## Pb2SO5 (space group C2/m), +2% biaxial strain in the (001) plane
SCAN results
volume per atom: 15.7 Å³ per atom
measured: unstrained Pb2SO5 (C2/m): volume 15.39 Å³/atom (diffraction)

## CuPt-ordered InGaSb2, -1% [11-20] uniaxial strain
PET-OMat-S (machine-learned potential) results
volume per atom: 33.2 Å³ per atom

## Ge3Si (space group P3m1)
r²SCAN results
volume per atom: 22.1 Å³ per atom

## KScSn2O6 (space group Amm2)
r²SCAN results
volume per atom: 13.3 Å³ per atom

## Fe3Pt4Ni5 (space group Pmmm), -1.2% [001] uniaxial strain
PBEsol results
volume per atom: 12.3 Å³ per atom

## In2AlAs3 (space group P3m1)
r²SCAN results
volume per atom: 26.5 Å³ per atom

## beta-CsCl
revPBE results
volume per atom: 44.3 Å³ per atom
measured: volume 43.24 Å³/atom (diffraction)

## OsFeSb3As (space group Pm), +1.5% [010] uniaxial strain
SevenNet-l3i5 (machine-learned potential) results
volume per atom: 19.8 Å³ per atom